Calculations on Co2Pt2Ni3 (space group R-3m) (-2.4% uniaxial strain along [1-100]) with EAM (force field) yield a strain-induced change in total energy of 3.467 meV per atom and a σ (uniaxial, tension positive) of -3.804 GPa.

With PET-OMat-S (machine-learned potential), we obtain for Al₄RuCo₄Ni (space group P4/mmm, No. 123) (remark: without LO-TO splitting) a top zone-centre optical mode of 373 cm⁻¹.

Calculations on MoTi₂C (space group Cmcm, No. 63) with SG4 yield a calculated band gap E_g of 0.0 eV.

With HSE06+D3(BJ), we obtain for C₂H₂BClF₃N (space group P1̄, No. 2) (at 0.5 gigapascals) an atomic volume of 12 Å³/atom. Experimentally, C2H2BClF3N (P-1) at ambient pressure has a volume of 12.98 Å³/atom (173 K, diffraction).

Calculations on orthorhombic Ni₄B₃ (at 6 gigapascals) with DFT-LDA yield a density of electronic states g(E) within roughly 0.4 eV on either side of the Fermi level of 0.339 states/eV per atom.

Calculations on FeCoAl₂ (space group I4₁/amd, No. 141) with EAM (force field) yield a polycrystalline transverse sound velocity of 2.665 km/s and an elastic Debye temperature θ_D of 377.9 K.

With LAK, we obtain for MgVCo₄Ga₂ (space group P4/mmm, No. 123) (remark: doubtful) a density of electronic states g(E) within roughly 0.2 eV on either side of the Fermi level of 0.638 states/eV per atom, a near-E_F spin polarization of 22.02 % and a maximum spin magnetic moment on a single atom of 0.785 μB.

With rVV10, we obtain for C₄H₅NO₄S (space group P1̄, No. 2) ((001) in-plane biaxial strain of +4.5%, no out-of-plane cell relaxation) a strain-induced change in total energy of 3.313 meV per atom and an average in-plane stress (σ_xx + σ_yy)/2 (tensile > 0) of 0.980 GPa.

With WC, we obtain for Ca₃HfCrO₇ (space group I4mm, No. 107) a net magnetization of 0.2 μB per atom.

With CAM-B3LYP, we obtain for Rb₂CdGeTe₄ (space group I4̄2m, No. 121) (using the Cs₂CdGeTe₄ cell parameters) a calculated min. direct gap of 4.481 eV.

Calculations on InGa₂B₂Bi₅ (space group R3m, No. 160) (+3.6% equibiaxial strain in (0001)) with GGA-PBEsol (remark: doubtful) yield a strain-induced change in total energy of 18.58 meV per atom.

With GGA-PBEsol, we obtain for rock-salt CsCl a static dielectric constant ε_0 of 6. When CsCl (Pm-3m) is measured, the static permittivity is 7.2 (infrared reflectivity oscillator fit).

Calculations on ordered WGe₀.₇₅Si₁.₂₅ (space group Cm, No. 8) with r2SCAN meta-GGA yield a unit-cell parameter a of 7.938 Å, a unit-cell parameter b of 4.604 Å, a c lattice constant of 9.217 Å, a density of 10.78 g/cc, an average nearest-neighbour interatomic distance of 2.605 Å and an angle β between the conventional lattice vectors a and c of 90.00 °.

With BEEF-vdW, we obtain for ordered Mg₀.₅Cd₀.₅SnTe₂ (space group P2/m, No. 10) an E_f of -0.4 eV per atom.

With r2SCAN meta-GGA, we obtain for ZnPb4SeTe4 (space group Imm2) an E_f of -0.3 eV per atom.

Calculations on La₂LuNiAl₃Ge₂ (space group Amm2, No. 38) with GGA-PBEsol yield a density of electronic states g(E) within roughly 0.2 eV on either side of the Fermi level of 0.491 states/eV per atom.

Calculations on Nb6AlIn (space group Pm-3) with HSE03 yield a calculated band gap E_g of 0.0 eV.

Calculations on SbS2 (space group C2/m) with evGW0@r2SCAN yield a calculated band gap E_g of 1.7 eV.

Calculations on MgAl₂P₂ (space group P6₃/mmc, No. 194) with HSE06 hybrid DFT yield an atomic volume of 19 Å³/atom.

With r2SCAN meta-GGA, we obtain for Na3TeF (space group Pm-3m) an orientationally averaged effective hole mass (harmonic average) of 0.828 m_0.

With r2SCAN+rVV10, we obtain for MoW₂Se₃Te₃ (space group P3m1, No. 156) (at 4 gigapascals) an atomic volume of 22 Å³/atom.

Calculations on NbFe2Ni8 (space group C2/m) with HSE06 hybrid DFT yield a net magnetization of 1.0 μB per atom.

With MACE-MPA-0 (machine-learned potential), we obtain for Mg3ZnV2O8 (space group R-3m) (-2.4% uniaxial strain along [0001]) an atomic volume of 11 Å³/atom.

With r2SCAN meta-GGA, we obtain for Ta6W5Ru (space group Immm) an elastic Debye temperature θ_D of 316.5 K.